Calculated properties

1. ScIn2TaO6 (space group P312): r2SCAN crystal density 5.44 g/cm³, energy relative to competing phases 68 meV per atom, cohesive energy (E_coh) 6.02 eV/atom
2. Cs11Sb3O13 (space group P-1): r2SCAN E_form -1.64 eV/atom
3. PdAlF7 (space group P21/c): r²SCAN+rVV10 shear modulus 31 GPa, elastic modulus 74 GPa
4. Ni2CuZn (space group P4/mmm): r2SCAN shear modulus 69 GPa, elastic modulus 184 GPa
5. Co5Si (space group P-3m1): r2SCAN incompressibility 205 GPa
6. ScTaN (space group P4/nmm): HSEsol cell volume per atom 13.5 A^3/atom
7. Mg2SnSiP4 (space group P1), (2 0 1) face: r²SCAN+rVV10 surface energy σ 0.89 J/m²
8. Zr2CS2 (space group P-3m1): r2SCAN crystal density 4.48 g/cm³, cohesive energy (E_coh) 6.36 eV/atom, density of states at the Fermi level 0.158 per eV per atom
9. Fe3Si (space group Fm-3m): r2SCAN net spin moment 1.64 Bohr magnetons per atom [expt.: net moment 1.2 μB/atom (roughly)]
10. Sr3Pt2Sb2HI (space group R3m): r²SCAN+rVV10 (remark: with most of the surface rearranged) area-averaged γ of the equilibrium crystal shape (ECS) 0.69 J/m², surface area fraction of the dominant form on the equilibrium crystal shape 27 %, flatness of the crystal's equilibrium form 1.53, elongation of the equilibrium morphology 1, degree of sphericity of the equilibrium crystal habit 0.92, formation energy of a 5 nm nanoparticle -1.007 eV/atom
11. LiYTe2 (space group P-3m1), H in an interstitial position: r2SCAN binding energy of an extra hydrogen atom to the host lattice -1.47 eV, V(host + one H atom) − V(host) -5.4 Å³, M_tot(host cell + one H atom) − M_tot(host cell) 0.00 μ_B
12. Mn3Pd2 (space group C2/m), (5 1 0) face: learned potential, on a structure that it relaxed and DFT didn't ΔE_H* (MLFF energy and relaxation, not DFT-relaxed) -0.50 eV
13. Tl2WO6 (space group C2/c): HSE06 theoretical bandgap 1.92 eV
14. Co2F5 (space group C2/c): r²SCAN+U net spin moment 0.00 Bohr magnetons per atom
15. skutterudite Rh2Ge3Se3: r²SCAN+rVV10 net spin moment 0.00 Bohr magnetons per atom
16. CrO(PO4) (space group Pnma), (1 0 0) face: r2SCAN surface energy σ 0.78 J/m²
17. Ru2Nb3O10 (space group Pna21): r2SCAN (remark: the magnetic order is undecided) net spin moment 0.07 Bohr magnetons per atom
18. NaSrP (space group F-43m): GW (G₀W₀@r²SCAN) theoretical bandgap 2.73 eV
19. Zn17Ti15N32 (space group P1): r2SCAN crystal density 4.94 g/cm³, energy relative to competing phases 45 meV per atom, cohesive energy (E_coh) 4.84 eV/atom, density of states at the Fermi level 0.13 per eV per atom
20. Ra3Ge4Se (space group I4/mcm): r2SCAN theoretical bandgap 0.99 eV
21. Mg12TeS11 (space group P21/m): r2SCAN shear modulus 54 GPa, elastic modulus 130 GPa
22. ScFeRh2 (space group Fm-3m), (331) surface: r2SCAN surface energy σ 1.95 J/m²
23. scheelite-type calcium molybdenum oxide (space group I41/a), neutral O monovacancy: r2SCAN change in net spin moment caused by a single vacancy 0.00 μ_B
24. TlMg4Te30O65 (space group P1): r2SCAN theoretical bandgap 1.73 eV
25. Nb2CoAl3 (space group P4332): r2SCAN shear modulus 124 GPa, elastic modulus 301 GPa
26. Na2MgGeO4 (space group I-4): HSE06 E_form -2.07 eV/atom
27. MoSeCl (space group F-43m): r²SCAN+rVV10 E_form -0.94 eV/atom
28. CsNi20Sn4Te8 (space group P4/mmm): r²SCAN+rVV10 cell volume per atom 20.6 A^3/atom
29. BeCd7SnSi7As12P4 (space group P1): B3LYP theoretical bandgap 1.63 eV
30. YFe3Si2 (space group P6/mmm), (11-20) face: r2SCAN surface energy σ 2.07 J/m²
31. GdBi15Te16Se16 (space group P1): r²SCAN+rVV10 E_form -0.36 eV/atom
32. TlHo3(AsO4)4 (space group P-4m2): r²SCAN+rVV10 electron band mass 0.48 m_e